DFT results

Q: What does r2SCAN+rVV10 give for orthorhombic Se2Si (Ibam, #72) (at 8 GPa)?
A: The volume is 22 Å3/atom.
When Se2Si (Ibam) at ambient pressure is measured, the volume is 28.25 Å³/atom (diffraction).

Task: estimate the LDA result for LaScGa2 (P4/mmm) (+1% uniaxial strain along [001]).
Answer: volume 21 Å3/atom

Q: What does GGA-PBEsol give for tetragonal AlIn2PSb2 (I-4m2, #119)?
A: The volume is 30 Å3/atom.

Q: What does r²SCAN give for orthorhombic MgSSe2Zn2 (Imm2, #44)?
A: The volume is 23 Å3/atom.

Task: estimate the r2SCAN+rVV10 result for orthorhombic CdZn2S3 (cadmium zinc sulfide) (Cmc2_1, #36).
Answer: volume 21 Å3/atom

Task: estimate the GGA-PBEsol result for rhombohedral Sr2ZrPbO6 (strontium zirconium lead oxide) (R3, #146).
Answer: volume 14 Å3/atom

Task: estimate the GGA-PBEsol result for orthorhombic Ag2CaGeS4 (I222, #23).
Answer: volume 21 Å3/atom

Task: estimate the optB88-vdW result for rhombohedral SbScSnTe4 (R3m, #160).
Answer: volume 33 Å3/atom

Task: estimate the SevenNet-l3i5 (machine-learned potential) result for rhombohedral CHf2S (R-3m, #166).
Answer: volume 15 Å3/atom

Q: What does HISS+SOC give for chalcopyrite AgInTe2?
A: The volume is 34 Å3/atom.
Measurements on AgInTe2 (I-42d) find a volume of 33.02 Å³/atom (diffraction).

Task: estimate the GGA-PBEsol result for orthorhombic TaNbMo2P4 (tantalum niobium molybdenum phosphide) (Amm2, #38).
Answer: volume 15 Å3/atom

Q: What does GGA-PBEsol give for orthorhombic La-Y-Bi compound La3YBi4 (Cmmm, #65)?
A: The volume is 34 Å3/atom.

Q: What does MACE-MPA-0 (machine-learned potential) give for hexagonal Hg2WMoN4 (mercury tungsten molybdenum nitride) (P-6m2, #187) (remark: doubtful: it relaxed to a cell whose proportions differ from the given one's by over 8%)?
A: The volume is 15 Å3/atom.

Q: What does MACE-MPA-0 (machine-learned potential) give for trigonal GaAlP2 (gallium aluminum phosphide) (P3m1, #156) (under uniaxial strain of +3% in the [11-20] direction)?
A: The volume is 21 Å3/atom.

Q: What does PET-OMAD-S (machine-learned potential) give for tetragonal As4Ge2HgMg (I-4, #82) (under uniaxial strain of +1.2% in the [001] direction)?
A: The volume is 25 Å3/atom.

Task: estimate the r²SCAN result for tetragonal Pd2Si (palladium silicide) (I4/mmm, #139).
Answer: volume 14 Å3/atom
In experiments on Pd2Si (P-62m), the volume is 13.94 Å³/atom (diffraction).